Computed values

When HfTa₄W₂C₇ in R3m (-0.75% equibiaxial strain in (0001)) is calculated with GGA-PBEsol, the mean atomic volume is 10.8 A^3/atom.

Experimentally, CO2 (Pa-3) has a volume of 14.82 Å³/atom (150 K, diffraction). When CO₂ in P4₃2₁2 is calculated with GGA-PBE, the mean atomic volume is 7.8 A^3/atom.

When Cu₂ZnSiO₄ in P3̄m1 is calculated with MACE-MPA-0 (machine-learned potential), the mean atomic volume is 10.9 A^3/atom.

When TiN (Fm-3m) at ambient pressure is measured, the volume is 9.51 Å³/atom (diffraction). When TiN (under 6 GPa) is calculated with PET-OMat-S (machine-learned potential), the mean atomic volume is 9.4 A^3/atom.

When Hf₂Zr₄C₃N₃ in C2/m is calculated with GGA-PBE, the mean atomic volume is 12.5 A^3/atom.

When CaBi₂Pb in P4/mmm ([100] axis strained uniaxially by -0.5%) is calculated with DFT-LDA, the mean atomic volume is 28.5 A^3/atom.

Experiment gives unstrained CaSO4 (Cmcm) a volume of 12.72 Å³/atom (diffraction). When anhydrite II (CaSO₄) (-1.6% equibiaxial strain in (001)) is calculated with GGA-PBEsol, the mean atomic volume is 12.3 A^3/atom.

We ran r2SCAN+D3(BJ) on HfZrS₄ in P1 and found that its mean atomic volume is 22.4 A^3/atom.

When NaMoO3 in Pm-3m is calculated with PET-MAD-S 1.6 (machine-learned potential), the mean atomic volume is 11.5 A^3/atom.

When Li₄ZrCO₆ in C2 (under 16 GPa) is calculated with r²SCAN, the mean atomic volume is 9.0 A^3/atom.

When Co3NiSi4 in R3 (+2.4% uniaxial strain along [0001]) is calculated with PET-MAD-S 1.6 (machine-learned potential), the mean atomic volume is 10.7 A^3/atom.

When Y₂Zr₂O₅Se₂ in I4/mmm (under 4 GPa) is calculated with PET-OMAD-S (machine-learned potential), the mean atomic volume is 16.5 A^3/atom.